Simulation summary

Crystal & Space group & System & experiment & Functional & Remark & Result \\
\hline
LiAuAs$_{2}$I$_{8}$ & P1 & - & - & DFT-HSE06 & - & calculated lowest direct bandgap 2.85 eV \\
RbSc$_{3}$Te$_{5}$ & C2/m & non-spin-polarized & - & r2SCAN+rVV10 & - & calculated lowest direct bandgap 0.57 eV \\
AgNbO3 & R3c & - & AgNbO3 (Pbcm): band gap = 2.8 eV (polycrystal, UV-vis absorption) & DFT-HSE06 & - & calculated lowest direct bandgap 3.57 eV \\
BaPbTi$_{2}$O$_{6}$ & P4mm & - & - & DFT-HSE06 & - & calculated lowest direct bandgap 3.83 eV; density 6.55 g/cm^3; formation energy with respect to competing phases 19 meV atom⁻¹ \\
CaBiBr$_{2}$ & P$\bar{3}$m1 & - & - & DFT-HSE06 & - & calculated lowest direct bandgap 0.81 eV \\
SmCuS$_{2}$ & P2$_{1}$/c & - & - & DFT-HSE06 & 4f levels left out & calculated lowest direct bandgap 2.10 eV \\
Tl$_{2}$CaO$_{4}$ & Cmcm & - & - & DFT-HSE06 & - & calculated lowest direct bandgap 1.32 eV; calculated band gap with SOC 1.02 eV \\
O'-form P$_{2}$O$_{5}$ & - & - & - & DFT-r2SCAN & - & calculated lowest direct bandgap 6.15 eV \\